formula & symmetry & case & method & remark & result & experiment \\
\hline
CuAsF4 & Cmmm & at 8 GPa & DFT (PBEsol) & doubtful & unit cell dimension a 6.653 angstrom & - \\
YAl3O6 & C2/m & - & DFT (r2SCAN) & - & theoretical E_g^dir 5.376 eV & - \\
PbSnO3 & Amm2 & - & B3LYP & - & theoretical band-gap energy 2.80 eV & PbSnO3 (Fd-3m): band gap = 2.8 eV (powder, UV-vis diffuse reflectance) \\
Cr4AlCuS8 & F-43m, #216 & +1.5% biaxial strain in the (001) plane, other dimensions held & CHGNet 0.3.0 (machine-learned potential) & - & E(ε) − E(0) 3.761 meV/atom; average in-plane stress (tensile positive) 2.247 GPa & - \\